Calculated properties

tetragonal MgGa6Al (P4/mmm), under 5 GPa | OFR2 | electronic density of states near the Fermi level (within about 0.2 eV): 0.355 states/eV per atom
cubic UCo2In (Fm-3m) | MS0 (remark: doubtful) | formation enthalpy: -0.07 eV/atom
tetragonal Nb5Ir4Pd (P4/mmm), -1% uniaxial strain parallel to [001] | DFT-r2SCAN | electronic density of states near the Fermi level (within about 0.2 eV): 0.776 states/eV per atom | E_strained − E_unstrained: 1.851 meV per atom | uniaxial stress σ (positive in tension): -3.439 GPa
monoclinic Sr2LuInTe4 (P2/m) | DFT-PBEsol (remark: without LO-TO splitting) | top zone-centre optical mode: 148 cm^-1
fcc silver, biaxially strained by +1.5% in the (110) plane, cell otherwise fixed | EAM (force field) | E_strained − E_unstrained: 5.459 meV per atom | mean in-plane stress (negative in compression): 3.274 GPa
Mn4Co2PbSi (P-4m2) | PET-OMat-S (machine-learned potential) (remark: doubtful: it relaxed to a cell whose proportions differ from the given one's by over 8%) | wavenumber of the lowest-lying optical phonon at the Brillouin zone centre (negative if imaginary): 102.4 cm^-1
orthorhombic AgZnCdTlS4 (Aem2) | DFT-HSE06 | formation enthalpy: -0.51 eV/atom
rhombohedral Cd5Zn2Se7 (R3m), +0.5% isotropic strain within the (0001) plane | DFT-r2SCAN | hole effective mass (harmonic mean over directions): 0.277 m₀ | E_strained − E_unstrained: 0.273 meV per atom | mean in-plane stress (negative in compression): 0.455 GPa
tetrataenite (NiFe), -1.5% uniaxial strain parallel to [100] | DFT (LDA) (remark: not the ground state) | net spin moment: 0.00 μ_B/atom [measured: unstrained NiFe (alloy, Fm-3m): saturation moment per atom 1.64 μB (magnetic induction)]
tetragonal Cu3CS4 (I-42m), -0.5% uniaxial strain parallel to [001] | r2SCAN+D3(BJ)-ATM | E_strained − E_unstrained: 0.078 meV per atom | uniaxial stress σ (positive in tension): -0.381 GPa
cubic Ba3GeO5 (P-43m) | DFT-PBEsol | m_e*: 0.40 m₀
orthorhombic Pt6Cu2Zn (Fmmm), cell parameters taken from Au6Cu2Zn | DFT-HSE06 (remark: doubtful: it relaxed to a cell whose proportions differ from the given one's by over 8%) | calculated band gap: 0.00 eV
tetragonal NpOI (P4/nmm) | r2SCAN+SOC | maximum site-projected spin moment: 3.799 μB | highest atom-resolved orbital moment m_L in absolute value: 2.668 μB
monoclinic Cs6RbKCu4P4 (Cm) | DFT-PBEsol | hole effective mass (harmonic mean over directions): 1.073 m₀
rhombohedral RbKCl2F12 (R-3), -2% isotropic strain within the (11-20) plane | DFT-PBEsol | average volume per atom: 14.6 Å^3/atom
tetragonal NaSrHfNbO6 (P4_2/mmc) | MACE-MPA-0 (machine-learned potential) | average volume per atom: 13.6 Å^3/atom
orthorhombic Ta3W (Immm), under +3.6% shear between [100] and [010] | DFT-PBEsol | electronic density of states near the Fermi level (within about 0.2 eV): 0.931 states/eV per atom | average band velocity magnitude at E_F: 4.994 10⁵ m/s | E_strained − E_unstrained: 4.199 meV per atom | shear component of the stress tensor: 2.241 GPa
monoclinic Na4MgSi2Se6 (C2), -1% uniaxial strain parallel to [100] | DFT-r2SCAN (remark: doubtful) | hole effective mass (harmonic mean over directions): 1.338 m₀
CrVHfN3 (P3m1) | PBEsol+SOC | electronic density of states near the Fermi level (within about 0.2 eV): 0.468 states/eV per atom | maximum site-projected spin moment: 2.240 μB | highest atom-resolved orbital moment m_L in absolute value: 0.023 μB
MgAu2F12 (P-4m2) | HSE06+D3 | average volume per atom: 15.6 Å^3/atom
Ta3Ru3GeSi2 (P-62m) | DFT-r2SCAN | mass density: 12.11 g cm⁻³ | nearest-neighbor distance averaged over all atoms: 2.511 angstrom | a: 6.329 angstrom | c-axis length: 3.855 angstrom | average Ta-site bond length (11 nearest neighbors): 2.842 angstrom
tetragonal Cs2TaOBr5 (I4mm), cell parameters taken from Cs2TaOCl5 | DFT (LDA) (remark: doubtful) | m_e*: 0.60 m₀
trigonal IrTeF (P3m1) | DFT (LDA) (remark: doubtful: it relaxed to a cell whose proportions differ from the given one's by over 8%) | calculated E_g^dir: 1.426 eV
trigonal GeC (germanium carbide) (P3m1) | DFT-PBEsol | wavenumber of the lowest-lying optical phonon at the Brillouin zone centre (negative if imaginary): 101.3 cm^-1
tetragonal AgGa3As2Te2 (P-4m2) | PET-MAD-S 1.6 (machine-learned potential) | formation enthalpy: -0.38 eV/atom
cubic KSbF6 (potassium hexafluoroantimonate) (Fm-3m), +1% uniaxial strain parallel to [001] | DFT (LDA) | m_e*: 0.92 m₀
delafossite CuInO2 (R-3m), +1.5% shear strain between [1-100] and [11-20] | r2SCAN+D3(BJ)+SOC | m_e*: 0.51 m₀
tetragonal CeRuBiO (P4/nmm) | MS1 | formation enthalpy: -1.50 eV/atom
orthorhombic Nb8Sn3AuC4 (Imm2), under 1.5 GPa | DFT-r2SCAN | distance from C to its farthest first-shell neighbor: 2.205 angstrom | relative volume variation: -0.838 %
triclinic PbSnTe2 (P-1), C2/m configuration | rev-vdW-DF2 | mass density: 7.335 g cm⁻³ | nearest-neighbor distance averaged over all atoms: 2.991 angstrom
monoclinic MnRuSi (Cm) | DFT-r2SCAN (remark: doubtful) | net spin moment: 0.00 μ_B/atom
FeSi2 (Cmce), at 6 GPa | DFT-HSE06 | average volume per atom: 11.7 Å^3/atom [measured: FeSi2 (Cmce) at ambient pressure: volume 12.54 Å³/atom (diffraction)]